Formula, Symmetry, System, Theory, Remark, Result, observed
ZnSiN2, P3m1, -, DFT-PBE, -, volume per atom 10.8 Å3/atom, -
GaPSe₄, "I4̄, tetragonal", -2.4% (001) biaxial strain, DFT-PBE, without LO-TO splitting, highest phonon wavenumber at q = 0 (without LO–TO splitting) 403 1/cm, -
Y₂ScAlO₆ (yttrium scandium aluminum oxide), "P6̄m2, hexagonal", at 3 GPa, PBEsol0, -, computed min. direct gap 5.588 eV, -
C15 ZrV₂, -, -, DFT-PBEsol, -, density ρ 6.692 g/cm3; average nearest-neighbor distance 2.716 angstrom; a 7.264 angstrom; average distance from the Zr site to its 16 nearest neighbors 3.045 angstrom, "density 6.4 g/cm³, a = 7.44 Å (C15, X-ray diffraction)"
WC-type niobium nitride, -, -, DFT-r2SCAN, -, volume per atom 10.9 Å3/atom, volume 10.44 Å³/atom (diffraction)
Ru₂MoSi₆ (ruthenium molybdenum silicide), "Immm, orthorhombic", -, DFT-PBE, -, density ρ 6.386 g/cm3; average nearest-neighbor distance 2.491 angstrom; a 3.277 angstrom; b-axis lattice constant 7.598 angstrom; lattice parameter c 9.746 angstrom; average distance from the Ru site to its 10 nearest neighbors 2.608 angstrom, -
NbCoCu, Imma, -1.2% uniaxial strain along [001], SevenNet-0 (machine-learned potential), -, energy relative to the unstrained structure 0.776 meV per atom; longitudinal stress in uniaxial tension (+) or compression (−) -1.558 GPa, -
WTiO₄ (tungsten titanium oxide), "Cmmm, orthorhombic", +2% (010) biaxial strain, DFT (LDA), -, mean density of states in a window of roughly ±0.2 eV centred on EF 0.681 states/eV per atom, -
rocksalt calcium sulfide, "Fm3̄m, cubic", -, DFT-PBEsol, -, mh* (harmonic average over directions) 0.487 mₑ, -
Al₂NP, "P6̄m2, hexagonal", -, PET-MAD-S 1.6+D3(BJ) (machine-learned potential), -, formation energy from the elements -0.02 eV per atom, -
Mo₃InTe₃ (molybdenum indium telluride), "P6₃/m, hexagonal", -, HSE03, -, computed E_gap 0.00 eV, "band gap 0 eV (a metal, no gap)"
MgSn₅O₆ (magnesium tin oxide), "P4mm, tetragonal", +0.75% (001) biaxial strain, CHGNet 0.3.0+D3(BJ) (machine-learned potential), -, volume per atom 16.7 Å3/atom, -